Calculated properties

CsCl-type LaZn (Pm-3m), -2% isotropic strain within the (111) plane / PET-OMAD-S (machine-learned potential) (remark: without LO-TO splitting) / highest-frequency Γ mode without LO–TO splitting 133 cm-1
ZrSiC2 (P3m1) / DFT-PBE (remark: without LO-TO splitting) / highest-frequency Γ mode without LO–TO splitting 828 cm-1
CuPt-ordered InP₀.₅As₀.₅, uniaxial strain ∥ [0001]: +1%, transverse dimensions constant / DFT (r2SCAN) (remark: without LO-TO splitting) / highest-frequency Γ mode without LO–TO splitting 299 cm-1
Zn₂PI (R3m), external pressure of 1 GPa / DFT-PBEsol (remark: without LO-TO splitting) / highest-frequency Γ mode without LO–TO splitting 356 cm-1
HgMgSeTe (R3m) / MACE-MPA-0 (machine-learned potential) (remark: without LO-TO splitting) / highest-frequency Γ mode without LO–TO splitting 184 cm-1
InS (C2/m) / r2SCAN+rVV10 (remark: without LO-TO splitting) / highest-frequency Γ mode without LO–TO splitting 302 cm-1; vs experiment: InS (Pnnm): highest zone-centre phonon 317.6 cm⁻¹ (single crystal, 300 K, Raman scattering)
MnVS₄ (Cmmm) / MACE-MPA-0 (machine-learned potential) (remark: without LO-TO splitting) / highest-frequency Γ mode without LO–TO splitting 350 cm-1
WSSe, isolated sheet / Stillinger-Weber (force field) (remark: without LO-TO splitting) / highest-frequency Γ mode without LO–TO splitting 461 cm-1
NbAl₂ (I4/mmm) / PET-OMAD-S (machine-learned potential) (remark: without LO-TO splitting) / highest-frequency Γ mode without LO–TO splitting 316 cm-1
InGaSSe (P-6m2) / PET-OMAD-S+D3(BJ) (machine-learned potential) (remark: without LO-TO splitting) / highest-frequency Γ mode without LO–TO splitting 324 cm-1
Al₂O₃ (R3m), uniaxial strain ∥ [0001]: -1.2% / rigid-ion Morse (force field) (remark: without LO-TO splitting) / highest-frequency Γ mode without LO–TO splitting 887 cm-1; vs experiment: unstrained Al2O3 (corundum, R-3c): highest zone-centre phonon 751 cm⁻¹ (ceramic, Raman backscattering)
In₂AlGaP₃As (Pmm2), external pressure of 1 GPa / DFT-PBE (remark: without LO-TO splitting) / highest-frequency Γ mode without LO–TO splitting 387 cm-1
ordered Mg₀.₅Zn₀.₅ (P-6m2), -0.75% isotropic strain within the (0001) plane / DFT-PBEsol (remark: without LO-TO splitting) / highest-frequency Γ mode without LO–TO splitting 305 cm-1
ordered CdS₀.₅Se₀.₅ (P3m1), +2.25% isotropic strain within the (0001) plane / SevenNet-l3i5 (machine-learned potential) (remark: without LO-TO splitting) / highest-frequency Γ mode without LO–TO splitting 235 cm-1
NbPtS₄ (P2/m) / GFN1-xTB (tight binding) (remark: doubtful: it relaxed to a cell whose proportions differ from the given one's by over 8%; without LO-TO splitting) / highest-frequency Γ mode without LO–TO splitting 388 cm-1
PbSi₅Ge₆ (P3m1) / PET-MAD-S 1.6 (machine-learned potential) (remark: without LO-TO splitting) / highest-frequency Γ mode without LO–TO splitting 404 cm-1
Sc₂InBN₄ (R-3m) / DFT-PBEsol (remark: without LO-TO splitting) / highest-frequency Γ mode without LO–TO splitting 719 cm-1
wurtzite CuI (P6₃mc) / DFT-PBEsol (remark: without LO-TO splitting) / highest-frequency Γ mode without LO–TO splitting 153 cm-1; vs experiment: CuI (F-43m): highest zone-centre phonon 133 cm⁻¹ (single crystal, 80 K, Raman)
InSe, isolated sheet, biaxial strain ε∥ = -2% / DFT-PBE (remark: without LO-TO splitting) / highest-frequency Γ mode without LO–TO splitting 223 cm-1
InAlPSb (P3m1), +2.25% biaxial strain in the (11-20) plane / DFT-PBEsol (remark: without LO-TO splitting) / highest-frequency Γ mode without LO–TO splitting 384 cm-1
Cu₂ScGaO₄ (P-3m1) / MACE-MPA-0 (machine-learned potential) (remark: without LO-TO splitting) / highest-frequency Γ mode without LO–TO splitting 680 cm-1
HgMg₂SeTe₂ (P3m1), (0001) plane strained biaxially by +2.4%, remaining dimensions unchanged / PBE+D3(BJ) (remark: without LO-TO splitting) / highest-frequency Γ mode without LO–TO splitting 284 cm-1
C (Fd-3m) / DFT-PBEsol (remark: without LO-TO splitting) / highest-frequency Γ mode without LO–TO splitting 1304 cm-1; vs experiment: highest zone-centre phonon 1332 cm⁻¹ (diamond, single crystal, T2g, Raman)
Pb₂HfTiO₆ (P4mm) / MACE-MPA-0 (machine-learned potential) (remark: without LO-TO splitting) / highest-frequency Γ mode without LO–TO splitting 720 cm-1